Simulation summary

When SnZnTe$_{2}$ (space group P6$_{3}$mc) is calculated with GW (G₀W₀@r2SCAN), the calculated direct gap E$_{g}$,dir is 0.969 eV.
When Ga$_{2}$Al$_{3}$Sb$_{5}$ (space group Cm) is calculated with DFT-HSE06, the calculated direct gap E$_{g}$,dir is 1.540 eV.
When C$_{6}$H$_{12}$N$_{4}$O$_{8}$Sn (space group P-1) is calculated with TPSSh, the calculated direct gap E$_{g}$,dir is 3.804 eV.
When AlSe$_{2}$ (space group P1) is calculated with DFT-HSE06, the calculated direct gap E$_{g}$,dir is 2.138 eV, the shear modulus (VRH average) is 13.06 GPa, the Hill Young's modulus E$_{H}$ is 31.47 GPa, the Hill-averaged Poisson ratio is 0.205, the longitudinal wave speed c$_{L}$ in a polycrystal is 3.010 km s⁻¹ and the S-wave velocity of the polycrystalline material is 1.833 km s⁻¹.
When Zn$_{2}$CdO$_{3}$ (space group Cmc2$_{1}$) is calculated with DFT-HSE06, the calculated direct gap E$_{g}$,dir is 1.874 eV.
When Ba3RhC3N3 (space group P63/m) (+0.8% uniaxial strain along [11-20]) is calculated with DFT-HSE06, the calculated direct gap E$_{g}$,dir is 1.542 eV.
When Mg$_{2}$ZrGeN$_{4}$ (space group P2/m) is calculated with DFT-r2SCAN, the calculated direct gap E$_{g}$,dir is 1.198 eV.
When Ba3CdO4 (space group Amm2) (on the lattice of Ba3PbO4) is calculated with DFT-HSE06, the calculated direct gap E$_{g}$,dir is 1.682 eV and the median of the energy distribution of optical transitions is 8.936 eV.
When MgAgAlSe$_{3}$ (space group Cm) is calculated with r2SCANh, the calculated direct gap E$_{g}$,dir is 2.002 eV.
We ran DFT-HSE06 on ScLuAl$_{2}$O$_{6}$ (space group P-3m1) and found that its calculated direct gap E$_{g}$,dir is 5.963 eV.
When C5H3ClN2O2 (space group P1) (at 8 GPa) is calculated with MGGAC, the calculated direct gap E$_{g}$,dir is 2.759 eV.
When C$_{2}$H$_{4}$N$_{4}$ (space group P2$_{1}$/c) is calculated with GW (G₀W₀@HSE06), the calculated direct gap E$_{g}$,dir is 7.779 eV.
When C$_{6}$H$_{6}$I$_{2}$N$_{2}$O (space group P-1) is calculated with r2SCAN+D3(BJ)-ATM, the calculated direct gap E$_{g}$,dir is 2.374 eV.
We ran RS-DDH on KNiO$_{6}$I (space group P312) ([0001] axis strained by +2.4%, remaining dimensions unchanged) and found that its calculated direct gap E$_{g}$,dir is 3.607 eV and its median of the energy distribution of optical transitions is 6.917 eV.
When HfSn$_{4}$S$_{8}$Se$_{2}$ (space group P3m1) is calculated with GW (G₀W₀@HSE06), the calculated direct gap E$_{g}$,dir is 2.321 eV.
When CaMgTi$_{4}$O$_{10}$ (space group Amm2) is calculated with DFT-r2SCAN, the calculated direct gap E$_{g}$,dir is 3.244 eV.
When CSe$_{2}$ (space group P4$_{2}$/mnm) (3 GPa) is calculated with DFT-HSE06, the calculated direct gap E$_{g}$,dir is 2.260 eV.
We ran DFT-HSE06 on Pb$_{2}$Cd$_{3}$Se$_{3}$Te$_{2}$ (space group R3m) and found that its calculated direct gap E$_{g}$,dir is 1.782 eV.
When C8H20AuF6N4P (space group C2/m) (at 1 GPa) is calculated with TPSSh (remark: doubtful: the k-points may have missed a band edge, or a crossing of bands), the calculated direct gap E$_{g}$,dir is 4.529 eV.
We ran r2SCAN+D3(BJ) on RhTeBr (space group C2/m) and found that its calculated direct gap E$_{g}$,dir is 0.780 eV.
When AgBi$_{3}$S$_{5}$ (space group C2/m) is calculated with DFT-HSE06, the calculated direct gap E$_{g}$,dir is 1.169 eV. When AgBi3S5 (C2/m) is measured, the band gap is 0.6 eV (polycrystal, 295 K, diffuse reflectance absorption edge).
When TiSn$_{3}$O$_{8}$ (space group Immm) is calculated with DFT-HSE06, the calculated direct gap E$_{g}$,dir is 3.816 eV and the directional harmonic mean hole mass ⟨1/m$_{h}$*⟩⁻¹ is 1.514 m0.
We ran DFT-HSE06 on Rb$_{2}$SrSn$_{2}$S$_{4}$ (space group C2/m) (ε$_{biax}$ = +2% in the (001) plane, all other strains zero) and found that its calculated direct gap E$_{g}$,dir is 1.526 eV, its E$_{strained}$ − E$_{unstrained}$ is 3.966 meV per atom and its mean biaxial stress (tension positive) is 1.025 GPa.
When C$_{10}$H$_{12}$N$_{4}$O$_{5}$Te (space group P1) is calculated with DFT (LDA), the calculated direct gap E$_{g}$,dir is 2.773 eV.